Simulation summary

## VTaO4 [R-3m], on the lattice of LuTaO4
PBE results
remark: without LO-TO splitting
highest Γ-point phonon frequency: 581 cm^-1

## Nb4Hf2C3 [C2/m]
r²SCAN results
volume per atom: 14.8 A^3/atom

## wurtzite BN, uniaxial strain ∥ [11-20]: +1.5%
PBEsol results
remark: without LO-TO splitting
highest Γ-point phonon frequency: 1109 cm^-1
measured: unstrained BN (hexagonal, P63/mmc): highest zone-centre phonon = 1370 cm⁻¹ (Lorentz oscillator parameters from literature infrared data)

## Co3NiSi8 [C2/m]
r2SCAN+rVV10 results
density of states N(E) averaged over approximately E_F ± 0.4 eV: 0.248 states/eV per atom

## Al3B5N8 [Cm], uniaxial strain ∥ [100]: -2%
r²SCAN results
volume per atom: 7.4 A^3/atom

## InAlSb2 [R3m], +4.5% shear, axes [1-100] and [0001]
r²SCAN results
remark: without LO-TO splitting
highest Γ-point phonon frequency: 311 cm^-1

## Pd5IrGeSi2 [Amm2], -1.5% biaxial strain parallel to (010)
PBE results
density of states N(E) averaged over approximately E_F ± 0.2 eV: 0.367 states/eV per atom
elastic strain energy: 1.753 meV/atom
mean biaxial stress (tension positive): -1.320 GPa

## Ge2SbAuTe5 [P3m1], +1% biaxial strain in the (0001) plane
PBE results
unit-cell edge length a: 4.293 Å
c lattice constant: 15.91 Å
D_calc: 7.207 g/cm3
average nearest-neighbor distance: 2.957 Å
shortest bond length from Au to its first coordination sphere: 2.826 Å
maximum first-shell bond length around gold: 2.988 Å

## Sn7Si5 [P3m1]
PBEsol results
D_calc: 4.823 g/cm3
average nearest-neighbor distance: 2.586 Å
unit-cell edge length a: 4.246 Å
c lattice constant: 21.43 Å
average nearest-neighbor distance at the 4-coordinate Sn site: 2.709 Å

## cubic BaTiO3
PET-OMAD-S (machine-learned potential) results
volume per atom: 12.6 A^3/atom
measured: volume = 13.61 Å³/atom (diffraction)

## Ga2AlP3 [P3m1], -1.2% biaxial strain parallel to (0001)
MACE-MPA-0+D3(BJ) (machine-learned potential) results
volume per atom: 19.9 A^3/atom

## HfGe2SiO8 [P3m1]
AM05 results
calculated energy band gap: 2.88 eV